Computed values

Calculations on rhombohedral CdGa4P4Se in #160 (under uniaxial strain of -1% in the [0001] direction) with DD-r²SCANH yield a calculated lowest direct band-gap energy E_dir of 2.272 eV.
With PET-OMAD-S (machine-learned potential), we obtain for monoclinic Sc6SiSn2Te3 in #12 (P = 0.5 GPa) a frequency of the lowest Γ-point optical mode (negative values denote imaginary frequencies) of 64.45 1/cm.
Calculations on tetragonal NbNiTaZn in #99 with rSCAN yield a density of electronic states g(E) within roughly 0.2 eV on either side of the Fermi level of 0.796 states/eV per atom and an average Fermi velocity of 3.477 10⁵ m/s.
With r²SCAN+D3(BJ)-ATM, we obtain for tetragonal AgI4In in #82 (P = 3 GPa) a total (electronic + ionic) dielectric constant of 7.
Calculations on monoclinic Ag3Cs2F6Li in #5 with PBEsol (remark: doubtful) yield a direction-averaged optical dielectric constant of 3.117 and a directionally averaged long-wavelength refractive index of 1.766.
With HSE06, we obtain for tetragonal Cd4Te5Zn in #119 a formation energy per atom of -0.6 eV per atom.
With r²SCAN, we obtain for ZnHfO3 in R-3 a total (electronic + ionic) dielectric constant of 20.
With r²SCAN, we obtain for delafossite CoO2Pd (shear strain of +2.4% between the [11-20] and [0001] directions) a density of electronic states g(E) within roughly 0.2 eV on either side of the Fermi level of 0.128 states/eV per atom, a ħω_p (directional average) of 3.759 eV, a direction-averaged resistivity scaling figure of merit (ρ_0λ) of 23.32 10⁻¹⁶ Ω m², an energy relative to the unstrained structure of 1.128 meV per atom and a τ_shear of 1.472 GPa. As measured, unstrained CoO2Pd (R-3m) has a plasma energy of 4.09 eV (single crystal, in the basal plane, Drude fit to the optical conductivity).
Calculations on orthorhombic AgPd in #59 with PBEsol yield a formation energy per atom of 0.0 eV per atom.
With PET-MAD-S 1.6 (machine-learned potential), we obtain for Fr2AgGaF6 in Fm-3m (+1.5% biaxial strain in the (111) plane, other dimensions held) an energy relative to the unstrained structure of 2.383 meV per atom and an average in-plane stress (tensile positive) of 1.464 GPa.
Calculations on monoclinic BaBiCuTe3 in #11 with PBEsol (remark: doubtful) yield a hole effective mass (harmonic mean over directions) of 0.836 m_0.
With PBEsol, we obtain for Ag2GeTe2S in Cmc21 (at 3 GPa) a frequency of the lowest Γ-point optical mode (negative values denote imaginary frequencies) of 17.76 1/cm.
Calculations on CaMg5P4 in P-3m1 with rSCAN yield a calculated lowest direct band-gap energy E_dir of 2.613 eV.
Calculations on tetragonal calcium nickel nitride (CaNiN) in #131 with SOGGA yield a frequency of the lowest Γ-point optical mode (negative values denote imaginary frequencies) of 121.3 1/cm.
Calculations on hexagonal C2GePTi4 in #187 with r²SCAN (remark: doubtful: the average over energy may be far from the value at the Fermi level itself, and can even change the other way) yield a density of electronic states g(E) within roughly 0.2 eV on either side of the Fermi level of 0.376 states/eV per atom.
Calculations on rhombohedral As3B2Ga2Sb in #160 (in the Ga2B2P3Sb lattice) with PBEsol yield a frequency of the lowest Γ-point optical mode (negative values denote imaginary frequencies) of 39.51 1/cm.
With MVS, we obtain for triclinic Br3Cl3GeNaSc in #1 a hole effective mass (harmonic mean over directions) of 1.445 m_0.
With r²SCAN, we obtain for tetragonal Cu3Rh2 in #139 a density of electronic states g(E) within roughly 0.2 eV on either side of the Fermi level of 0.856 states/eV per atom, a spin polarisation of the electronic states near the Fermi level of -45.98 % and a maximum local spin moment of 0.768 μB.
With r²SCAN, we obtain for monoclinic CuLi5O4 in #12 ((100) in-plane biaxial strain of -1.5%) (remark: without LO-TO splitting) a highest optical phonon frequency at Γ of 665 1/cm.
Calculations on CaYPd2 in P4/mmm with r²SCAN+rVV10 yield a V/N of 21 A^3/atom.
Calculations on monoclinic Au4Cs3I2Rb3 in #12 with PBEsol yield a formation energy per atom of -0.6 eV per atom.
Calculations on monoclinic Al3InO6 in #8 with PBEsol yield a formation energy per atom of -2.6 eV per atom.
With r²SCAN, we obtain for monoclinic NOP in #9 ((001) in-plane biaxial strain of +1%) an energy relative to the unstrained structure of 0.329 meV per atom and an average in-plane stress (tensile positive) of 0.828 GPa.
With PET-MAD-S 1.6 (machine-learned potential), we obtain for tetragonal Nb2W3Zr in #123 (in the MoNb2W3 lattice) (remark: without LO-TO splitting) a highest optical phonon frequency at Γ of 236 1/cm.
Calculations on 1T-stannic selenide (under uniaxial strain of +0.75% in the [1-100] direction) with r²SCAN+D3(BJ) yield an energy relative to the unstrained structure of 0.456 meV per atom and a uniaxial tensile stress (negative in compression) of 0.739 GPa.
Calculations on hexagonal AuBaCu in #187 with PET-OMat-S (machine-learned potential) yield a frequency of the lowest Γ-point optical mode (negative values denote imaginary frequencies) of 76.73 1/cm.
With r²SCAN, we obtain for cubic FNa3Te in #221 a total (electronic + ionic) dielectric constant of 9.
Calculations on monoclinic Br2S2Zr in #12 with BEEF-vdW yield a B_0 of 17 GPa.
With PET-MAD-S 1.6 (machine-learned potential), we obtain for rhombohedral As2HgK2Na2 in #166 a formation energy per atom of -0.5 eV per atom.
Calculations on rhombohedral moly disulfide (under uniaxial strain of +3% in the [11-20] direction) with SevenNet-0+D3(BJ) (machine-learned potential) yield an energy relative to the unstrained structure of 6.795 meV per atom and a uniaxial tensile stress (negative in compression) of 4.177 GPa.
With PET-OMat-S (machine-learned potential), we obtain for Cd4MgZnSe5Te in Cm (-1% biaxial strain in the (001) plane) a V/N of 29 A^3/atom.
With GFN1-xTB (tight binding), we obtain for orthorhombic B4NP3 in #44 a hole effective mass (harmonic mean over directions) of 0.467 m_0 and a Γ-point frequency of the computational cell's topmost phonon branch of 1084 1/cm.